DFT (r2SCAN) predicts that Pd6Ge2S (P-62m) has a density of states within about 0.2 eV of the Fermi energy of 0.351 states/eV per atom.
PET-OMat-S (machine-learned potential) predicts that a (001)-oriented surface of Ti₂NbIn intermetallic (Cmcm) (slab thickness = 9.4 Å) has a surface formation energy of 1.7 J m⁻².
r2SCAN0 predicts that the rubidium manganese selenide Rb₂Mn₃Se₄ (Ibam) (remark: not the ground state) has a computed maximum gap around the Fermi energy of 3.272 eV, a computed occupied-unoccupied gap of 3.272 eV and a maximum site-projected spin moment of 4.552 μ_B.
hybrid DFT (HSE06) predicts that Te (P3₁21) has a computed smallest direct gap of 0.831 eV. As measured, it has a band gap of 0.32 eV (trigonal, quoted from earlier literature).
DFT-PBEsol gives CsRbMgFeH6 (P3m1) an enthalpy of formation of -0.3 eV per atom.
DFT (r2SCAN) predicts that MgTiIrGa (F-43m) (remark: doubtful) has an electron effective mass of 1.30 mₑ.
DFT-PBEsol predicts that the point defect Sn_In in NaCl-type InTe (site fraction 1/16) has a substitution energy E_sub of 0.1 eV.
DFT-PBEsol predicts that the point defect S_O (site 2 of 3) in Al₄CO₄ (Cmc2₁) (6.25% S-doped) has a computed maximum gap around the Fermi energy of 2.041 eV and a computed occupied-unoccupied gap of 2.041 eV.
LDA+SOC gives Co2PtNi (I4/mmm) a density of states within about 0.2 eV of the Fermi energy of 1.254 states/eV per atom, a maximum site-projected spin moment of 1.663 μ_B and a largest magnitude of the atomic orbital moment μ_L of 0.095 μ_B.
DFT-PBEsol gives the hafnium cobalt nitride Hf₂CoN₂ (I4/mmm) a cell parameter a of 3.134 Å, a c lattice constant of 11.61 Å, a ρ_calc of 12.93 g cm⁻³, a mean nearest-neighbour distance of 2.031 Å and a minimum distance between any two atoms of 1.914 Å.
DFT-PBEsol predicts that the point defect Rh_Co× (next to 4 Al, 4 Co, 2 Ni and 2 Rh) in RhCo₆Ni₂Al₃ intermetallic (Fmmm) (36-site supercell) (remark: doubtful: it relaxed to a cell whose proportions differ from the given one's by over 8%) has a density of states within about 0.4 eV of the Fermi energy of 1.182 states/eV per atom, a spin polarisation of the electronic states near the Fermi level of -42.23 %, a total magnetic moment per cell of 23.9 μ_B and a maximum site-projected spin moment of 1.310 μ_B.
PET-OMat-S (machine-learned potential) gives Y4As2SbBi (P2/m) a V/N of 28 Å³/atom.
DFT (LDA) predicts that the point defect V_F× (next to 1 Mn and 2 Zn) in manganese zinc fluoride MnZnF₄ (Pnc2) (24-site supercell) (remark: not the ground state) has a computed occupied-unoccupied gap of 0.000 eV.
hybrid DFT (HSE06) predicts that a (010)-oriented surface of strontium palladium germanide Sr₂PdGe₂ (C2/m) (slab thickness = 8.8 Å) has a computed E_g of 0.0 eV.
SCAN+rVV10 predicts that the point defect V_C× (site 3 of 5) in Si₈C₇Ge (Pmm2) (32-atom supercell, referenced to the pure elements) (remark: doubtful: it includes the strain energy of another functional's geometry) has a formation energy of 2.4 eV.
hybrid DFT (HSE06) gives the rubidium palladium fluoride RbPdF₆ (R3̄m) a computed E_g of 0.0 eV.
hybrid DFT (HSE06) predicts that the point defect Ag_V in α-Zn₃V₂O₈ (site fraction 1/4) has a substitution energy E_sub of 13.4 eV.
hybrid DFT (HSE06) predicts that the MgLaNO(100) surface (Pca2₁) (slab thickness = 11.4 Å) has a surface formation energy of 0.8 J m⁻².
PBEsol+DMFT gives the point defect Li_Al (next to 7 Al and 5 Mn) in γ2-Mn₅Al₈ (site fraction 1/16) a largest long-lived d-shell local moment in the paramagnetic state of 2.594 μ_B and a largest instantaneous d-shell magnetic moment of 3.022 μ_B.
DFT-PBEsol predicts that In₃GaAs₂Sb₂ (C2/m) has a computed E_g of 0.0 eV.
r2SCAN+D4 predicts that the point defect Cl_F (site 1 of 3) in copper zinc fluoride CuZnF₅ (C2/c) (site fraction 1/20) (remark: not the ground state; doubtful: it includes the strain energy of another functional's geometry) has a substitution energy E_sub of 2.1 eV.
DD-r2SCANH predicts that δ-SrSiO₃ has a computed maximum gap around the Fermi energy of 8.101 eV and a computed occupied-unoccupied gap of 8.101 eV.
DFT-PBEsol gives Sr2Au4ZnSi3 (C222) a density of states within about 0.4 eV of the Fermi energy of 0.390 states/eV per atom.
DFT-PBEsol predicts that Nb₂Co₂In intermetallic (P4/mbm) has a density of states within about 0.2 eV of the Fermi energy of 0.729 states/eV per atom, a G_H of 73.65 GPa, a Young's modulus E in the Hill approximation of 196.3 GPa, a C11 of 277.7 GPa, a C12 of 144.9 GPa and a C13 of 160.6 GPa.
r2SCAN+SOC predicts that the FeB-type ZrGe(001) surface (slab thickness = 10.7 Å) has a computed E_g of 0.0 eV. Measurements on bulk ZrGe (Pnma) find a band gap of 0 eV (metallic, no gap).
DFT (LDA) predicts that a (100)-oriented surface of calcium zirconium phosphide CaZrP (P4/nmm) (slab thickness = 6.2 Å) has a vacuum work function of 3.6 eV.
hybrid DFT (HSE06) predicts that Ba₅Ag₂Sn intermetallic (Fmmm) has a density of states within about 0.4 eV of the Fermi energy of 0.735 states/eV per atom.
DFT (r2SCAN) gives Na2CdSiSe4 (I-4) an electron effective mass of 0.25 mₑ.
r2SCAN+D3(BJ) predicts that the point defect Se_In× in a sheet of InSbSSe₂ (35-site supercell) has a total magnetic moment per cell of 1 μ_B and a maximum site-projected spin moment of 0.221 μ_B.
r2SCAN+D3(BJ) predicts that the point defect V_Mg× (11-fold site) in SrMg₆Au₄ intermetallic (P6̄m2) (33-atom supercell, referenced to the pure elements) has a formation energy of 1.7 eV.
hybrid DFT (HSE06) gives the point defect Hf_Zr in ZrNi₂Al₅ intermetallic (C2/m) (site fraction 1/4) (remark: doubtful) a density of states within about 0.4 eV of the Fermi energy of 0.199 states/eV per atom.
mBEEF predicts that the silver aluminum telluride AgAlTe₂ (I4̄2d) has a computed maximum gap around the Fermi energy of 1.692 eV and a computed occupied-unoccupied gap of 1.692 eV. In experiments on AgAlTe2 (I-42d), the band gap is 2.27 eV (300 K, room-temperature measurement quoted from Tell et al.).